zinc tungstate [I4<sub>1</sub>/a] / LC-ωPBE / calculated band gap: 8.62 eV
gamma-MgH2 [Pbcn], -1.6% uniaxial strain along [010] / PBE0 / calculated band gap: 5.38 eV
CrMnPd<sub>6</sub> [P4/mmm] / PET-OMat-S (machine-learned potential) (remark: without LO-TO splitting) / highest-frequency Γ mode without LO–TO splitting: 211 1/cm
Ta<sub>5</sub>Al [C2/m] / HSE06 / bulk modulus: 189 GPa
Mg<sub>2</sub>Al<sub>2</sub>Se<sub>5</sub> [P-3m1], at a pressure of 3 GPa / GLLB-SC / hole effective mass (harmonic mean over directions): 0.715 mₑ
Li3CrH6 [C2/m] / PET-OMat-S (machine-learned potential) / bulk modulus: 43 GPa
NaSrRhF6 [P312], +2.4% biaxial strain in (0001), no Poisson relaxation / HSE06 (remark: doubtful) / CBM effective mass: 4.27 mₑ
Hf<sub>3</sub>Sn [Pm-3m] / PBEsol / V/N: 20.9 Å³ per atom
RbCrSnSe<sub>4</sub> [P1], P1-type order, 67% pairs of dissimilar atoms / HSE06 / calculated band gap: 1.01 eV
Co<sub>2</sub>Ru<sub>2</sub>Ni<sub>3</sub> [R3m] / SevenNet-l3i5 (machine-learned potential) / formation energy per atom: 0.11 eV atom⁻¹
Cr<sub>3</sub>Al<sub>4</sub> [I4/mmm], -0.8% biaxial strain parallel to (001) / PBEsol / calculated band gap: 0.00 eV
C<sub>18</sub>H<sub>10</sub>Cl<sub>2</sub>O<sub>2</sub>S<sub>2</sub> [P-1], ε_[100] = -1.5%, uniaxial / r²SCAN+D3(BJ) (remark: doubtful: the cell isn't fully relaxed) / strain energy per atom: 0.164 meV/atom / tension-positive uniaxial stress: -0.232 GPa
ordered SnS<sub>0.4</sub>Te<sub>0.6</sub> [R-3m], same cell size and shape as Pb<sub>5</sub>S<sub>2</sub>Te<sub>3</sub> / r²SCAN / average nearest-neighbor distance ⟨d<sub>NN</sub>⟩: 3.114 Å / ⟨d⟩ from the Sn site to its 6 NNs: 3.157 Å
AgCuGa2Te3Se [P1], P1 order with 50% unlike pairs / r²SCAN / formation energy per atom: -0.33 eV atom⁻¹
W<sub>6</sub>Cu<sub>7</sub> [R-3m] / EAM (force field) / bulk modulus: 210 GPa
ZrTi<sub>2</sub>VC<sub>4</sub> [C2/m] / PBEsol / V/N: 10.3 Å³ per atom
C20H20F6O4PS12 [P-1], +0.75% uniaxial strain along [010] / r²SCAN+D3(BJ) / D(E) averaged from about 0.4 eV below to about 0.4 eV above E<sub>F</sub>: 0.068 states/eV per atom
Pd3Co7 [C2/m] / PBEsol / ⟨d⟩ from the Co site to its 12 NNs: 2.554 Å
ordered In<sub>0.25</sub>Ga<sub>0.75</sub>N [R3m], sheared by +4.5% between the [0001] and [1-100] axes / MS2 / calculated band gap: 0.53 eV [expt.: In0.25Ga0.75N (alloy, P63mc): band gap 2.55 eV (film, 105 nm, 295 K, optical transmission)]
Cs2NaVClF5 [I4mm] / HSE06 / highest spin moment of any atom: 1.869 μ_B
CsLuCl<sub>2</sub>Br<sub>2</sub> [R3m], at a pressure of 0.5 GPa / r²SCAN / hole effective mass (harmonic mean over directions): 2.224 mₑ
CsRbOsO<sub>4</sub> [C2] / HSE06 / mass per unit volume: 4.030 g/cm3 / average nearest-neighbor distance ⟨d<sub>NN</sub>⟩: 2.111 Å / length of lattice vector a: 9.524 Å / unit cell dimension b: 25.76 Å / c-axis lattice parameter: 6.700 Å / conventional unit-cell parameter β: 134.7 degrees
La5OsSe4 [I4/m] / PET-OMat-S (machine-learned potential) / bulk modulus: 59 GPa
Na<sub>2</sub>SrSnSe<sub>4</sub> [I-42m] / WC / hole effective mass (harmonic mean over directions): 0.925 mₑ